DFT results

Task: estimate the PBEsol result for stannite CZGeS (+3% uniaxial deformation along [001]).
Answer: hole conductivity effective mass (directional harmonic mean) 0.236 m0, median ħω of optical transitions 3.931 eV, energy relative to the unstrained structure 3.065 meV per atom and uniaxial stress (tension positive) 1.884 GPa

Q: What does optB88-vdW give for BaSe2Mo2O11 [Cmc21] (+0.75% biaxial strain in the (010) plane) (remark: doubtful)?
A: The hole conductivity effective mass (directional harmonic mean) is 4.905 m0.

Task: estimate the BEEF-vdW result for CsPbBr3 [P4/mbm].
Answer: hole conductivity effective mass (directional harmonic mean) 0.250 m0
In experiments on CsPbBr3 (Pnma), the hole mass is 0.26 m_e (angle-resolved photoelectron spectroscopy).

Task: estimate the rVV10 result for C26H10F4S4 [#14].
Answer: hole conductivity effective mass (directional harmonic mean) 4.442 m0

Q: What does MVS give for the Ti-Ru-Al compound TiRuAl2 [#216]?
A: The hole conductivity effective mass (directional harmonic mean) is 0.625 m0.

Q: What does r2SCAN+D3(BJ) give for HfZrSeO5 [Pm] (remark: doubtful)?
A: The hole conductivity effective mass (directional harmonic mean) is 0.665 m0.

Task: estimate the PBEsol result for LaPS [#62] (+1.5% uniaxial deformation along [100]) (remark: doubtful: the gap is so narrow that the bands may be inverted).
Answer: hole conductivity effective mass (directional harmonic mean) 1.935 m0

Task: estimate the mBJ result for ordered Al0.5Ga0.5S [#8].
Answer: hole conductivity effective mass (directional harmonic mean) 0.845 m0

Task: estimate the PBEsol result for LuAsO3 [#160] (remark: doubtful).
Answer: hole conductivity effective mass (directional harmonic mean) 2.209 m0

Q: What does PBEsol give for CsRbAgSb [P21/m]?
A: The hole conductivity effective mass (directional harmonic mean) is 1.595 m0.

Task: estimate the r2SCAN result for LiNbO3-type MgTiO3 [R3c].
Answer: hole conductivity effective mass (directional harmonic mean) 1.980 m0

Task: estimate the LDA result for ordered Hf0.5Ti0.5O2 [#113] (biaxial ε_∥ = +1%, (001) plane).
Answer: hole conductivity effective mass (directional harmonic mean) 2.649 m0, energy relative to the unstrained structure 2.453 meV per atom and mean in-plane stress (negative in compression) 3.815 GPa

Task: estimate the r2SCAN-L result for SrCaTi2N4 [P4mm].
Answer: hole conductivity effective mass (directional harmonic mean) 0.454 m0

Q: What does r2SCAN give for lead magnesium sulfide (Pb3MgS4) [#123] (biaxial ε_∥ = +1%, (001) plane)?
A: The hole conductivity effective mass (directional harmonic mean) is 0.156 m0, the energy relative to the unstrained structure is 2.145 meV per atom and the mean in-plane stress (negative in compression) is 1.393 GPa.

Q: What does PBEsol give for Pb5CdSe3Te3 [#156] (biaxial ε_∥ = -1.5%, (11-20) plane)?
A: The hole conductivity effective mass (directional harmonic mean) is 0.160 m0, the energy relative to the unstrained structure is 3.543 meV per atom and the mean in-plane stress (negative in compression) is -1.258 GPa.

Q: What does MN15-L give for the Nb-Ir-Pb compound NbIrPb [#216] (remark: doubtful)?
A: The hole conductivity effective mass (directional harmonic mean) is 0.384 m0.